Calculated properties

1. cubic Pb2Pa2O7 in Fd-3m, cubic: DFT-HSE06 calculated minimum direct band gap 2.75 eV
2. MgTe in P-3m1: DFT-HSE06 calculated minimum direct band gap 2.70 eV; vs observed: MgTe (F-43m): band gap = 3.6 eV
3. trigonal MgGaS2Cl in P-3m1, trigonal: DFT-HSE06 calculated minimum direct band gap 2.71 eV
4. orthorhombic K4Cu2Te2S in Pbcn, orthorhombic: DFT-HSE06 calculated minimum direct band gap 2.77 eV
5. hexagonal ordered Sc0.5Al0.5N in P63mc, hexagonal: DFT-HSE06 calculated minimum direct band gap 4.60 eV
6. tetragonal NaPrO2 in I41/amd, tetragonal: DFT-HSE06 (remark: 4f levels left out) calculated minimum direct band gap 4.90 eV
7. trigonal Bi2Ge2S5 in P-3m1, trigonal: DFT-HSE06 calculated minimum direct band gap 1.02 eV, calculated band gap in the presence of spin-orbit coupling 0.61 eV
8. orthorhombic ordered In0.25Al0.75P in Pmc21, orthorhombic: DFT-r2SCAN calculated minimum direct band gap 2.15 eV
9. Ag5Hf2F13 in C2/m: DFT-HSE06 calculated minimum direct band gap 3.80 eV, calculated band gap in the presence of spin-orbit coupling 3.73 eV
10. Ag15Sn7TcBSe8S16 in P1: DFT-HSE06 calculated minimum direct band gap 1.05 eV
11. cubic Ba3WO6 in Fm-3m, cubic: DFT-HSE06 calculated minimum direct band gap 4.15 eV
12. hexagonal Ga12O17 in P63/mmc, hexagonal: DFT-HSE06 calculated minimum direct band gap 4.29 eV, calculated band gap in the presence of spin-orbit coupling 3.92 eV
13. rhombohedral Sr3N2H4 in R-3m, rhombohedral: DFT-HSE06 calculated minimum direct band gap 3.38 eV, calculated band gap in the presence of spin-orbit coupling 3.16 eV
14. monoclinic Hg8Cd7PdO16 in P21/c, monoclinic: DFT-HSE06 calculated minimum direct band gap 1.56 eV, D_calc 8.64 g/cc, decomposition energy ΔEd (compound minus competing phases) 28 meV per atom
15. Cd4Te3Se in Pmm2: DFT-HSE06 calculated minimum direct band gap 1.39 eV, calculated band gap in the presence of spin-orbit coupling 1.15 eV
16. tetragonal Rh4Ti3Te4 in I-42m, tetragonal: DFT-HSE06 calculated minimum direct band gap 1.64 eV
17. cubic Ba4Bi6O19 in I23, cubic: DFT-HSE06 calculated minimum direct band gap 0.98 eV
18. RbTaNb12O33 in Pmmm: DFT-HSE06 calculated minimum direct band gap 3.43 eV
19. trigonal CaBPO5 in P3121, trigonal: DFT-HSE06 calculated minimum direct band gap 7.38 eV
20. monoclinic CdCl2·H2O in C2/m, monoclinic: DFT-HSE06 calculated minimum direct band gap 1.75 eV, calculated band gap in the presence of spin-orbit coupling 1.63 eV
21. tetragonal Rb6Al3H4F11 in P-42m, tetragonal: DFT-HSE06 calculated minimum direct band gap 7.13 eV, calculated band gap in the presence of spin-orbit coupling 7.13 eV
22. Li5Ag3Be4F16·4H2O in P1: DFT-HSE06 calculated minimum direct band gap 4.44 eV, calculated band gap in the presence of spin-orbit coupling 4.31 eV
23. orthorhombic La2BiO2 in Cmcm, orthorhombic: r²SCAN+rVV10 calculated minimum direct band gap 0.32 eV
24. Ba6Ga10Al2O23(O2) in C2: DFT-HSE06 calculated minimum direct band gap 4.98 eV, calculated band gap in the presence of spin-orbit coupling 4.96 eV
25. monoclinic Li2Ba4(O2)5 in P21/c, monoclinic: DFT-r2SCAN calculated minimum direct band gap 2.90 eV
26. orthorhombic LiMgInTe3 in C2221, orthorhombic: HSE06+D3 calculated minimum direct band gap 2.59 eV, calculated band gap in the presence of spin-orbit coupling 2.28 eV, D_calc 4.69 g/cc, decomposition energy ΔEd (compound minus competing phases) 26 meV per atom
27. monoclinic HfB2O5 in P21/c, monoclinic: DFT-HSE06 calculated minimum direct band gap 6.43 eV
28. monoclinic AgMgPO4·H2O in Pc, monoclinic: DFT-HSE06 calculated minimum direct band gap 4.08 eV, calculated band gap in the presence of spin-orbit coupling 3.75 eV, D_calc 3.69 g/cc, decomposition energy ΔEd (compound minus competing phases) 15 meV per atom
29. cubic Ag3AsO4 in P-43n, cubic: DFT-HSE06 calculated minimum direct band gap 1.45 eV, D_calc 6.48 g/cc, decomposition energy ΔEd (compound minus competing phases) -90 meV per atom; vs observed: band gap = 1.55 eV (powder, diffuse reflectance), density = 6.66 g/cm³ (298 K)
30. rhombohedral La2(CO3)3 in R-3c, rhombohedral: DFT-HSE06 calculated minimum direct band gap 6.49 eV, D_calc 3.79 g/cc
31. 2H delafossite CuCoO2: DFT-HSE06 calculated minimum direct band gap 3.14 eV
32. Bi5Nb3O16 in P2: DFT-HSE06 calculated minimum direct band gap 2.91 eV, calculated band gap in the presence of spin-orbit coupling 2.77 eV